DFT results

Within DFT-PBE, A-type Pr2O3 in P-3m1 (-4.5% uniaxial strain along [1-100]) is found to have a volume of 15.3 A^3/atom. Measurements on unstrained Pr2O3 (P321) find a volume of 15.40 Å³/atom (diffraction). Within PBE+D3(BJ), Hg6Si2O7 in C2/m (+1.6% uniaxial strain along [100], other dimensions held) is found to have an orientationally averaged effective hole mass (harmonic average) of 0.771 m₀ and a σ (uniaxial, tension positive) of 4.396 GPa. monoclinic Sb₂RuAlO₆ in C2/m (at 12 GPa) was studied in PET-OMat-S (machine-learned potential), where its volume equals 11.2 A^3/atom. rhombohedral ordered Si₀.₅Ge₀.₂₅Sn₀.₂₅ in R3m (+1.6% uniaxial strain along [1-100]) was studied in DFT-PBEsol (remark: without LO-TO splitting), where its top zone-centre optical mode equals 379 cm^-1. Within rev-vdW-DF2, ST12 germanium is found to have an E − E(diamond structure) of 98.72 meV per atom. Within DFT-PBE, BaTiS2H2 in Pmm2 (on the lattice of BaTiSe2H2) is found to have an electron effective mass m* of 0.98 m₀. Within MACE-MPA-0 (machine-learned potential), tetragonal MoSiAs in P4/nmm is found to have a volume of 15.5 A^3/atom. Within PET-OMat-S (machine-learned potential), tetragonal Rb₂AuInI₆ in P4/mmm is found to have a ΔH_f of -0.88 eV atom⁻¹. CdGeS2 in I4/mcm was studied in PET-MAD-S 1.6 (machine-learned potential) (remark: doubtful: it relaxed to a cell whose proportions differ from the given one's by over 8%), where its volume equals 29.6 A^3/atom. Within DFT-PBEsol, orthorhombic ZrHfSiO₆ in P222₁ (P2221 order with 100% unlike pairs) (remark: doubtful) is found to have an orientationally averaged effective hole mass (harmonic average) of 2.442 m₀. Within LAK, cubic tetranickel nitride in P4̄3m (+2% biaxial strain in the (001) plane) is found to have an electronic density of states near the Fermi level (within about 0.2 eV) of 0.829 states/eV per atom. Within DFT-PBE, cubic K₂TaSbO₆ in Fm3̄m is found to have a compression modulus of 154 GPa.